Computed values

- Re3SnS4Te4 (R3m): DFT (PBEsol) formation energy per atom -0.34 eV/atom
- tetragonal Cd₂Zn₂SeTe₃ (No. 115): hybrid DFT (HSE06) formation energy per atom -0.63 eV/atom
- monoclinic Pd₂GaS₃ (No. 8): hybrid DFT (HSE06) (remark: doubtful: it includes the strain energy of another functional's geometry) formation energy per atom -0.52 eV/atom
- trigonal NbMn₈Co₃ (No. 156): DFT (PBEsol) formation energy per atom 0.05 eV/atom
- tetragonal TiCu₄ (No. 87): SCAN (remark: doubtful: it includes the strain energy of another functional's geometry) formation energy per atom -0.11 eV/atom [lab value: TiCu4 (Pnma): formation enthalpy -27.65 kJ/mol (calorimetry)]
- Ba2AuSe2Br (R-3m): SCAN formation energy per atom -1.71 eV/atom
- cubic SmAuO₃ (No. 221): DFT (PBEsol) formation energy per atom -1.29 eV/atom
- tetragonal CoRu₂Ni₃GeSi₅ (No. 99): MACE-MPA-0 (machine-learned potential) formation energy per atom -0.39 eV/atom
- CuYS2 (P-4m2): PET-OMat-S (machine-learned potential) formation energy per atom -1.21 eV/atom
- rhombohedral Al₂VCr₂N₅ (No. 160): MACE-MPA-0 (machine-learned potential) formation energy per atom -0.87 eV/atom
- orthorhombic BeZnSi₂P₄ (No. 40): DFT (r2SCAN) formation energy per atom -0.35 eV/atom
- rhombohedral CdZn₅S₄Te₂ (No. 146): DFT-LDA formation energy per atom -0.68 eV/atom
- cubic YAgCuPb (No. 216): optPBE-vdW formation energy per atom -0.22 eV/atom
- NaBa3Ta2O9 (P-3m1): DFT (PBEsol) formation energy per atom -2.81 eV/atom
- monoclinic LuIn₂BiTe₄ (No. 10): DFT (r2SCAN) formation energy per atom -0.67 eV/atom
- cubic NaBaHgSb (No. 216): PET-OMat-S+D3(BJ) (machine-learned potential) formation energy per atom -0.68 eV/atom
- hexagonal Ti₂Rh₂GaAl (No. 187): DFT (r2SCAN) formation energy per atom -0.81 eV/atom
- Ag7AuAl2Sb (Cm): hybrid DFT (HSE06) (remark: doubtful: it includes the strain energy of another functional's geometry) formation energy per atom -0.05 eV/atom
- CdGaBiSe (R3m): DFT (r2SCAN) formation energy per atom -0.37 eV/atom
- CdHg2Zn2Te5 (R3m): DFT (PBEsol) formation energy per atom -0.27 eV/atom
- orthorhombic Sc₄Fe₃Pd (No. 65): PET-OMat-S (machine-learned potential) (remark: doubtful: it relaxed to a cell whose proportions differ from the given one's by over 8%) formation energy per atom -0.27 eV/atom
- trigonal SbB₃N₂P₂ (No. 156): RPA@r²SCAN formation energy per atom -0.02 eV/atom
- tetragonal Ba₂In₇Sn (No. 115): DFT (PBEsol) formation energy per atom -0.41 eV/atom
- orthorhombic Ti₂Pt₃ (No. 63): hybrid DFT (HSE06) formation energy per atom -1.09 eV/atom